Simulation summary

Within DFT-r2SCAN, ThTi2O6 (C2/m) (+1% uniaxial strain along [001]) is found to have a unit cell dimension a of 9.862 Å, a b-axis lattice constant of 3.811 Å, a cell parameter along the c axis of 7.120 Å, a calculated density of 6.033 g cm⁻³, a mean NN distance of 1.940 Å and a shortest bond length from Th to its first coordination sphere of 2.331 Å. Experimentally, ThTi2O6 (C2/m) has a density of 6.13 g/cm³ (synthetic, calcined hydroxides, X-ray diffraction). Experimentally, ThTi2O6 (brannerite (monoclinic), C2/m) has a = 9.814, b = 3.823, c = 7.031 Å (powder, diffraction, on the paper's own axes). Within DFT-PBEsol, AgCaO2 (Cmme, No. 67) (-2.4% [001] uniaxial strain) is found to have a unit cell dimension a of 6.886 Å, a b-axis lattice constant of 9.075 Å, a cell parameter along the c axis of 3.312 Å, a calculated density of 5.775 g cm⁻³, a mean NN distance of 2.192 Å and a shortest bond length from Ag to its first coordination sphere of 2.092 Å. Within DFT (LDA), Ti3Co3GeSi2 (P-6) (+1.2% uniaxial strain along [1-100]) is found to have a unit cell dimension a of 6.013 Å, a cell parameter along the c axis of 3.614 Å, a calculated density of 6.638 g cm⁻³, a mean NN distance of 2.377 Å, a shortest bond length from Si to its first coordination sphere of 2.288 Å and a maximum first-shell bond length around silicon of 2.568 Å. Zn2EuCSe (P3m1, No. 156) ((0001) biaxial strain, ε = -1%) was studied in DFT-PBE, where its unit cell dimension a equals 3.824 Å, its cell parameter along the c axis equals 7.114 Å, its calculated density equals 6.887 g cm⁻³, its mean NN distance equals 2.328 Å, its shortest bond length from Zn to its first coordination sphere equals 2.065 Å and its maximum first-shell bond length around zinc equals 2.246 Å. Ni3Ag2SbO8 (R-3m, No. 166) (at 12 GPa) was studied in DFT-PBEsol, where its unit cell dimension a equals 5.791 Å, its cell parameter along the c axis equals 15.28 Å, its calculated density equals 7.201 g cm⁻³, its mean NN distance equals 1.947 Å, its shortest bond length from Ni to its first coordination sphere equals 1.857 Å and its maximum first-shell bond length around nickel equals 1.979 Å. Zn3CdMg2O6 (Cm, No. 8) was studied in DFT-r2SCAN, where its unit cell dimension a equals 12.01 Å, its b-axis lattice constant equals 3.303 Å, its cell parameter along the c axis equals 7.790 Å, its calculated density equals 5.027 g cm⁻³, its mean NN distance equals 1.983 Å and its lattice parameter β (conventional cell) equals 104.4 °. YLaO3 (P-3m1, No. 164) was studied in DFT-PBEsol, where its unit cell dimension a equals 3.777 Å, its cell parameter along the c axis equals 11.83 Å, its calculated density equals 6.266 g cm⁻³, its mean NN distance equals 2.333 Å, its shortest bond length from Y to its first coordination sphere equals 2.240 Å and its maximum first-shell bond length around yttrium equals 2.247 Å. PbPdSr4 (Pmn21, No. 31) (-1.2% [010] uniaxial strain) was studied in DFT-PBE, where its unit cell dimension a equals 5.365 Å, its b-axis lattice constant equals 8.224 Å, its cell parameter along the c axis equals 10.09 Å, its calculated density equals 4.955 g cm⁻³, its mean NN distance equals 3.240 Å and its shortest bond length from Pb to its first coordination sphere equals 3.406 Å. Within DFT-r2SCAN, AuMg5 (R32, No. 155) is found to have a unit cell dimension a of 5.302 Å, a cell parameter along the c axis of 14.67 Å, a calculated density of 4.442 g cm⁻³ and a mean NN distance of 3.006 Å. Within DFT-PBE, Pb2SO5 (C2/m) is found to have a unit cell dimension a of 14.01 Å, a b-axis lattice constant of 5.807 Å, a cell parameter along the c axis of 7.203 Å, a calculated density of 6.566 g cm⁻³, a mean NN distance of 1.811 Å and a lattice parameter β (conventional cell) of 114.7 °. When it is measured, a = 13.746, b = 5.696, c = 7.066 Å (on the paper's own axes) and the density is 6.92 g/cm³ (lanarkite, single crystal, flotation). Within DFT-r2SCAN, ordered Zr0.5Ti0.5Si (Pmn21, No. 31) (-3% [010] uniaxial strain) is found to have a unit cell dimension a of 3.758 Å, a b-axis lattice constant of 6.552 Å, a cell parameter along the c axis of 5.199 Å, a calculated density of 5.066 g cm⁻³, a mean NN distance of 2.537 Å and a shortest bond length from Ti to its first coordination sphere of 2.569 Å. rutile VO2 (P42/mnm, No. 136) was studied in DFT (LDA), where its unit cell dimension a equals 4.534 Å, its cell parameter along the c axis equals 2.723 Å, its calculated density equals 4.921 g cm⁻³ and its mean NN distance equals 1.884 Å. As measured, it has a = 4.549 Å (tetragonal) and a density of 4.65 g/cm³ (C4 (rutile type)). AlIn2Cu3O6 (C2/m, No. 12) (at 3 GPa) was studied in DFT-PBE, where its unit cell dimension a equals 11.68 Å, its b-axis lattice constant equals 3.149 Å, its cell parameter along the c axis equals 9.457 Å, its calculated density equals 5.949 g cm⁻³, its mean NN distance equals 1.910 Å and its shortest bond length from O to its first coordination sphere equals 1.821 Å. Within DFT-PBEsol, V2SnGe (Pmmm) (at 12 GPa) is found to have a unit cell dimension a of 3.378 Å, a b-axis lattice constant of 3.900 Å, a cell parameter along the c axis of 4.436 Å, a calculated density of 8.331 g cm⁻³, a mean NN distance of 2.580 Å and a shortest bond length from V to its first coordination sphere of 2.580 Å. Rh2CuN2Cl2 (R3m, No. 160) ((11-20) biaxial strain, ε = +2.25%) was studied in DFT-PBEsol, where its unit cell dimension a equals 6.279 Å, its cell parameter along the c axis equals 17.63 Å, its calculated density equals 6.230 g cm⁻³, its mean NN distance equals 2.073 Å, its shortest bond length from Cl to its first coordination sphere equals 2.277 Å and its strain perpendicular to the (11-20) plane equals -1.998 %. Pb5Rh3Fe (Fmmm, No. 69) was studied in DFT-PBE, where its unit cell dimension a equals 5.722 Å, its b-axis lattice constant equals 10.03 Å and its cell parameter along the c axis equals 27.29 Å. Within PBE+D3(BJ), Fe4AsPCl2 (P4mm, No. 99) is found to have a unit cell dimension a of 3.438 Å, a cell parameter along the c axis of 23.04 Å, a calculated density of 4.882 g cm⁻³, a mean NN distance of 2.361 Å, a shortest bond length from Cl to its first coordination sphere of 2.398 Å and a maximum first-shell bond length around chlorine of 2.418 Å. Sn14Pb4Ni6Eu5 (F-43m, No. 216) was studied in PBE+U, where its unit cell dimension a equals 14.22 Å. NiPt3Ge2Si2 (Pm, No. 6) ((001) biaxial strain, ε = -3%) was studied in DFT-PBEsol, where its unit cell dimension a equals 5.408 Å, its b-axis lattice constant equals 3.448 Å, its cell parameter along the c axis equals 6.151 Å, its calculated density equals 12.24 g cm⁻³, its mean NN distance equals 2.404 Å and its shortest bond length from Pt to its first coordination sphere equals 2.397 Å. Within PBE+D3(BJ), AlB3N2P2 (Pmm2, No. 25) is found to have a unit cell dimension a of 3.019 Å, a b-axis lattice constant of 6.547 Å, a cell parameter along the c axis of 5.348 Å, a calculated density of 2.346 g cm⁻³ and a mean NN distance of 1.611 Å. W2Al (P42/mnm) (+0.5% biaxial strain in the (110) plane) was studied in DFT-PBE, where its unit cell dimension a equals 9.608 Å, its cell parameter along the c axis equals 5.039 Å, its calculated density equals 14.09 g cm⁻³, its mean NN distance equals 2.572 Å, its shortest bond length from W to its first coordination sphere equals 2.504 Å and its maximum first-shell bond length around tungsten equals 3.183 Å. Co4MnW3P4 (Pm, No. 6) ((010) biaxial strain, ε = -0.8%) was studied in DFT-PBEsol, where its unit cell dimension a equals 5.748 Å, its b-axis lattice constant equals 3.651 Å, its cell parameter along the c axis equals 6.596 Å, its calculated density equals 11.59 g cm⁻³, its mean NN distance equals 2.233 Å and its shortest bond length from Mn to its first coordination sphere equals 2.301 Å. Within DFT-PBEsol, L10 NiFe ((001) biaxial strain, ε = -2%) is found to have a unit cell dimension a of 2.424 Å, a cell parameter along the c axis of 3.592 Å, a calculated density of 9.011 g cm⁻³, a mean NN distance of 2.424 Å, a shortest bond length from Fe to its first coordination sphere of 2.424 Å and a maximum first-shell bond length around iron of 2.483 Å. As measured, unstrained NiFe (tetrataenite, P4/mmm) has a = 2.533, c = 3.582 Å (X-ray diffraction) and a density of 8.275 g/cm³ (calculated from cell). Ta4WN5 (P-6m2) (-2% uniaxial strain along [0001]) was studied in DFT-r2SCAN, where its unit cell dimension a equals 2.945 Å, its cell parameter along the c axis equals 14.09 Å, its calculated density equals 15.34 g cm⁻³, its mean NN distance equals 2.203 Å, its shortest bond length from N to its first coordination sphere equals 2.183 Å and its maximum first-shell bond length around nitrogen equals 2.218 Å.